Simulation summary

## InSe (indium(II) selenide) (Pnnm)
PET-OMAD-S (machine-learned potential) results
compression modulus: 30 GPa
lab value: InSe (3-layer polytype, R3m): bulk modulus 35 GPa (ultrasonic measurement)

## SrHfAu2 (P4/mmm)
HSE results
compression modulus: 80 GPa

## LaPtPdIn (R3m)
GGA-PBEsol results
compression modulus: 91 GPa

## HfTiSe3Te (P3m1)
r2SCAN+D3(BJ) results
compression modulus: 33 GPa

## Ba4Sn3GeO12 (P1)
MACE-MPA-0 (machine-learned potential) results
compression modulus: 51 GPa

## LaScP2 (P4/mmm)
HSE12s results
compression modulus: 85 GPa

## HfTaAl2 (P4/mmm)
GGA-PBEsol results
compression modulus: 139 GPa

## CaNbP2 (R-3m)
PET-OMAD-S (machine-learned potential) results
compression modulus: 98 GPa

## Mo6RuNi (Pm-3)
HSE results
compression modulus: 287 GPa

## CaHfSb (P4/nmm)
PET-OMAD-S (machine-learned potential) results
compression modulus: 61 GPa

## LaCuSn (F-43m)
GGA-PBEsol results
compression modulus: 74 GPa

## Si3CO8 (C2)
SevenNet-0 (machine-learned potential) results
compression modulus: 57 GPa

## SnCd4Se2Te3 (R3m)
PET-MAD-S 1.6 (machine-learned potential) results
compression modulus: 52 GPa

## BaSrCa2N8 (P2)
SevenNet-l3i5 (machine-learned potential) results
compression modulus: 42 GPa

## ZrCu2Sn (Fm-3m)
PET-MAD-S 1.6 (machine-learned potential) results
compression modulus: 119 GPa

## Nb4TaMo (P-3m1)
MACE-MPA-0 (machine-learned potential) results
compression modulus: 197 GPa

## TaW2MoSi8 (Cmmm)
PET-OMat-S (machine-learned potential) results
compression modulus: 202 GPa

## Ba2SeH2 (P-3m1)
HSE results
compression modulus: 32 GPa

## MnHgS2 (P3m1)
SevenNet-0 (machine-learned potential) results
compression modulus: 50 GPa

## Cs2Ni4Se3S (Amm2)
r²SCAN results
compression modulus: 41 GPa

## Zn3PCl3 (Pm)
GGA-PBEsol results
compression modulus: 29 GPa

## BaY2Se3 (P-3m1)
r²SCAN results
compression modulus: 65 GPa

## MgAu2Zn (P4/mmm)
GGA-PBEsol results
compression modulus: 114 GPa

## Na3ReO4 (I-42m)
DFT-LDA results
compression modulus: 53 GPa